Computed values

SCAN+rVV10 predicts that cubic MnRh (Pm-3m) (+0.8% equibiaxial strain in (110)) has a magnetic moment of 2.07 μB/atom. DFT (PBEsol) gives FeIr7 (Fm-3m) (at 10 GPa) (remark: not the ground state) a magnetic moment of 0.36 μB/atom. DFT (r2SCAN) predicts that As2CuO4 (P4/ncc) (remark: not the ground state) has a magnetic moment of 0.14 μB/atom. Experiment gives As2CuO4 (P42/mbc) a net moment of 0.15 μB/atom (at 1.85 K, by SQUID magnetometry, on randomly oriented crystals). hybrid DFT (HSE06) gives MoZn4 (Im-3m) a magnetic moment of 0.76 μB/atom. DFT (PBEsol) gives CrTiSi3C5 (P3m1) (+0.5% biaxial strain in the (0001) plane) a magnetic moment of 0.20 μB/atom. MVS predicts that orthorhombic Nd2Ni2Ga (Immm) has a magnetic moment of 1.26 μB/atom. MS-PBEl gives rhombohedral LiFeF6 (R-3) ([0001]–[11-20] shear strain: +5.4%) a magnetic moment of 0.38 μB/atom. PBEsol+U gives Ca2MnO3 (Immm) a magnetic moment of 0.60 μB/atom. r2SCAN+SOC predicts that tetragonal FeCoNi2 (P4/mmm) (-1% equibiaxial strain in (001)) has a magnetic moment of 1.47 μB/atom. DFT (r2SCAN) predicts that tetragonal Mn4Pd4Ge (I4/mmm) (remark: not the ground state) has a magnetic moment of 1.93 μB/atom. r2SCAN-L gives orthorhombic ErSBr (Pmmn) a magnetic moment of 1.00 μB/atom. rVV10 gives CrF4 (P21/c) a magnetic moment of 0.40 μB/atom. MN15-L predicts that cubic NiIr3 (Pm-3m) (remark: doubtful) has a magnetic moment of 0.65 μB/atom. DFT (PBEsol) predicts that tetragonal NiZn4Cu2 (I4/mmm) (cell parameters taken from NiAu4Cu2) has a magnetic moment of 0.00 μB/atom. hybrid DFT (HSE06) gives monoclinic Nb2CoIr3 (C2/m) a magnetic moment of 0.20 μB/atom. TM gives rhombohedral CsOsF6 (R-3m) a magnetic moment of 0.38 μB/atom. PBEsol+SOC predicts that SrCuO6I (P312) (+1.5% uniaxial strain along [1-100], other dimensions held) has a magnetic moment of 0.22 μB/atom. hybrid DFT (HSE06) gives NiV (Pm-3m) (on the lattice of MoV) a magnetic moment of 1.50 μB/atom. DFT (r2SCAN) predicts that tetragonal Ti2Ag4Ni2B (I4/mmm) has a magnetic moment of 0.47 μB/atom. r2SCAN+rVV10 gives tetragonal Nb2MoCo (P4/mmm) (+1.2% strain applied along the [001] axis) a magnetic moment of 0.34 μB/atom. hybrid DFT (HSE06) predicts that trigonal ZrVSe2Te2 (P3m1) has a magnetic moment of 0.22 μB/atom. optB88-vdW+SOC gives trigonal Rh3NiGa2 (P-3m1) a magnetic moment of 0.19 μB/atom. hybrid DFT (HSE06) predicts that tetragonal TmBi2O4Br (P4/mmm) (+1.5% equibiaxial strain in (001)) has a magnetic moment of 0.25 μB/atom. DFT (r2SCAN) predicts that orthorhombic Ca2MnAg3Ge4 (C222) has a magnetic moment of 0.39 μB/atom.